Sc$_3$Cu$_3$Sb$_4$ (space group No. 220) by r2SCAN+rVV10 -> magnetic moment per atom 0.00 Bohr magnetons per atom
RbInTe2 (space group I4/mcm) by DD-r2SCANH with spin-orbit coupling -> theoretical band gap 2.03 eV
Mg5O3(TeO3)2 (space group P1) by r2SCAN+rVV10 -> magnetic moment per atom 0.00 Bohr magnetons per atom
LaCd$_2$ (space group No. 191) by PBE -> magnetic moment per atom 0.00 Bohr magnetons per atom
Mg$_2$MnRh (space group No. 225) by r2SCAN -> atomic volume 15.9 Å³/atom
Ba$_4$CoFe$_3$O$_{11}$ (space group No. 107) by r2SCAN -> formation energy -2.19 eV atom⁻¹
K$_2$AgVCl$_6$ (space group No. 12) by r2SCAN+rVV10 (remark: the magnetic order is undecided) -> magnetic moment per atom 0.20 Bohr magnetons per atom
Nb$_2$FeCoB$_2$ (space group No. 26), spin-paired calculation by r2SCAN -> atomic volume 10.9 Å³/atom
Ca$_2$VN$_3$ (space group No. 15) by r2SCAN -> atomic volume 14.0 Å³/atom; vs observed: volume 14.09 Å³/atom (293 K, diffraction)
Sr$_3$TaAs$_3$O (space group No. 160) by PBE -> atomic volume 26.2 Å³/atom; vs observed: Sr3TaAs3O (Pnma): volume 27.70 Å³/atom (293 K, diffraction)
Cs$_2$MnCrO$_4$ (space group No. 82) by r2SCAN -> formation energy -1.98 eV atom⁻¹
LaPt$_2$Sn$_2$ (space group No. 11), temperature: 1200 by PET-MAD, by classical dynamics at 300 K -> linear expansion coefficient α at 300 K from uMLIP molecular dynamics 10.8 ppm/K